When Be2N2O7(110) surface [Pa-3, cubic] is calculated with r2SCAN, the E_surf is 0.1 J/m².
We ran r2SCAN on BiLi5O [Cmme, orthorhombic] and found that its atomic volume is 14 Å³ per atom.
When CoGa2Mn [R-3m, rhombohedral] is calculated with r2SCAN, the crystal density is 7.55 g/cm³, the cohesive energy Ec is 3.45 eV per atom and the density of states at the Fermi energy is 0.37 per eV per atom.
When BPd3 [Pnma, orthorhombic] is calculated with r²SCAN+DMFT at 600 K with a fixed double counting, the magnetic-ion PDOS normalized to the total DOS at the poorer DMFT gap edge (0 when the gap is absent or determined by a wide band) is 0.00 %.
We ran r2SCAN on FePd2Ru [I4/mmm, tetragonal] and found that its atomic volume is 14 Å³ per atom.
We ran HSE06 on CrO6Ti2 [P42/mnm, tetragonal] and found that its atomic volume is 10 Å³ per atom.
When RhSbSe5Zr [P2/m, monoclinic] is calculated with r²SCAN+rVV10, the atomic volume is 25 Å³ per atom.
When SbSe4Si [R-3m, rhombohedral] is calculated with r²SCAN+rVV10, the formation energy from the elements is -0.2 eV per atom.
When Co2Ga2Gd(105) surface [I4/mmm, tetragonal] is calculated with r2SCAN, the work function Φ is 3.6 eV.
We ran r2SCAN on B2Co2Ni(101) surface [Cmmm, orthorhombic] and found that its work function Φ is 5.1 eV.
We ran r²SCAN+rVV10 on CN3P [P63/mmc, hexagonal] and found that its formation energy from the elements is -0.1 eV per atom.
We ran r2SCAN on Bi3Ni2 [R-3c, rhombohedral] and found that its crystal density is 11.15 g/cm³, its formation energy ΔEcp relative to the most competing phases is 38 meV atom⁻¹, its cohesive energy Ec is 3.18 eV per atom and its density of states at the Fermi energy is 0.54 per eV per atom.
We ran r²SCAN+rVV10 on Au2CuSe4Ti [P-3, trigonal] and found that its magnetic moment per atom is 0.0 μB/atom.
When half-Heusler NiSbY is calculated with r2SCAN, the bulk modulus K is 98 GPa.
We ran r2SCAN on Ge2N4Zr [P21/m, monoclinic] and found that its formation energy from the elements is -0.6 eV per atom.
When ScGa3O3 [C2/m] is calculated with r2SCAN, the crystal density is 5.04 g/cm³, the formation energy ΔEcp relative to the most competing phases is 84 meV atom⁻¹, the cohesive energy Ec is 5.06 eV per atom and the density of states at the Fermi energy is 0.11 per eV per atom.
When Tm2S3 [P63/mcm] is calculated with r²SCANh, the atomic volume is 27 Å³ per atom. In experiments on Tm2S3 (R-3c), the volume is 24.11 Å³/atom (diffraction).
When Ag2Bi2O3 [P2] is calculated with r²SCAN+rVV10, the atomic volume is 18 Å³ per atom.
We ran r2SCAN on BeCaMn3O8(01-12) surface [R-3m, rhombohedral] and found that its E_surf is 0.8 J/m².
When CP2Sr2Y2 [P4mm, tetragonal] is calculated with r2SCAN, the formation energy from the elements is -1.1 eV per atom.
When InAlO3 [R3c] (no spin) is calculated with r²SCAN+U, the atomic volume is 10 Å³ per atom.
When Al2IrO6 [P42/mnm, tetragonal] is calculated with r2SCAN, the bulk modulus K is 244 GPa.
When In2TeSe5 [P-3m1] is calculated with r²SCAN+rVV10, the magnetic moment per atom is 0.0 μB/atom.
We ran r2SCAN on O5Sn2TaTl2 [Pc, monoclinic] and found that its formation energy from the elements is -1.8 eV per atom.